Computed values

Hg$_{3}$STe$_{2}$ (P3m1), +1.5% uniaxial strain along [0001] by DFT (PBEsol) => lowest q = 0 optical phonon frequency ν$_{opt}$ (minus sign if imaginary) 19.41 cm⁻¹
NiCuAl$_{2}$ (P2/m), -1% biaxial strain in the (001) plane by DFT (PBEsol) => a-axis lattice constant 4.246 Å, b-axis lattice constant 2.683 Å, length of lattice vector c 4.708 Å, mass density 5.856 g cm⁻³, average nearest-neighbor distance 2.511 Å, shortest Cu nearest-neighbour distance 2.511 Å
VCl$_{3}$ (R$\bar{3}$), at 6 GPa by DFT (LDA) => near-Fermi-level density of states (DOS, window half-width ≈ 0.2 eV) 0.769 states/eV per atom, spin polarization near the Fermi level 100 %, highest spin moment of any atom 1.615 μB
WMoS$_{2}$Se$_{2}$ (P$\bar{6}$m2), at 8 GPa by PBE0 => calculated lowest direct bandgap 2.121 eV; vs observed: WMoS2Se2 (alloy, P63/mmc): optical gap 1.74 eV (nanostructure, UV-Vis absorbance)
B2 RuTi (Pm-3m) by DFT (LDA) => formation enthalpy -0.76 eV per atom; vs observed: formation enthalpy -154 kJ/mol (calorimetry)
WMoTe$_{4}$, 2D sheet, -1% biaxial strain in its plane by DFT (PBEsol) => calculated band-gap energy 0.00 eV
RbMnTe$_{2}$ (I$\bar{4}$m2), -1.5% biaxial strain in the (001) plane by DFT (PBEsol) (remark: doubtful) => strain-induced change in total energy 0.689 meV atom⁻¹
L21 Ru$_{2}$FeSn by DFT (PBEsol) => near-Fermi-level density of states (DOS, window half-width ≈ 0.2 eV) 0.597 states/eV per atom, Fermi-surface average of v$_{F}$ 3.561 10⁵ m/s, spin polarization near the Fermi level 56.74 %, highest spin moment of any atom 3.103 μB; vs observed: ordered moment 3.16 μB (for Fe, 15 K, neutron powder diffraction)
PbTe (Fm$\bar{3}$m) by DFT (PBEsol) => shear modulus (VRH average) 27.06 GPa, aggregate Young's modulus Y (VRH) 67.86 GPa, VRH Poisson's ratio 0.254, longitudinal wave speed c$_{L}$ in a polycrystal 3.155 km/s, polycrystalline shear wave velocity 1.812 km/s; vs observed: shear modulus 21.1 GPa (rock salt, ultrasonic sound velocity), Young's modulus 56 GPa (cubic, polycrystal, 293 K), Poisson's ratio 0.28 (300 K, from measured sound speeds, ultrasonic pulse-echo), longitudinal speed of sound 2910 m/s (300 K, ultrasonic pulse-echo), transverse speed of sound 1610 m/s (300 K, ultrasonic pulse-echo)
HfZrCN (P21/m), +1.12% shear strain between [100] and [010] by MACE-MPA-0 (machine-learned potential) => strain-induced change in total energy 0.850 meV atom⁻¹, σ$_{shear}$ 1.981 GPa
Hg4Te3S (Cmmm), on the lattice of Pb4Te3S by DFT (PBE) => average nearest-neighbor distance 2.900 Å, first-shell ⟨d⟩ at the Hg site 3.090 Å
Hf$_{2}$Au (I4/mmm), +0.75% biaxial strain in the (001) plane by DFT (PBEsol) => lowest q = 0 optical phonon frequency ν$_{opt}$ (minus sign if imaginary) 81.52 cm⁻¹
NbPtS$_{2}$Se$_{2}$ (P$\bar{6}$m2) by r²SCAN+D3(BJ) => volume per atom 20.0 Å^3/atom
CdP$_{2}$ (I4$_{1}$22) by HSE06@PBE => calculated band-gap energy 1.28 eV; vs observed: CdP2 (P43212): band gap 2.02 eV (single crystal, 293 K)
Al$_{2}$SbAs (P$\bar{4}$m2) by DFT (PBEsol) (remark: doubtful) => ε$_{∞}$ (isotropic average) 11.30, n$_{avg}$ (long-wavelength limit, mean over directions) 3.362
Mo$_{2}$SeTe$_{3}$ (P3m1), +1.5% biaxial strain in the (0001) plane, other dimensions held by DFT (PBE) => direction-averaged hole mass m$_{h}$ (harmonic mean) 1.204 mₑ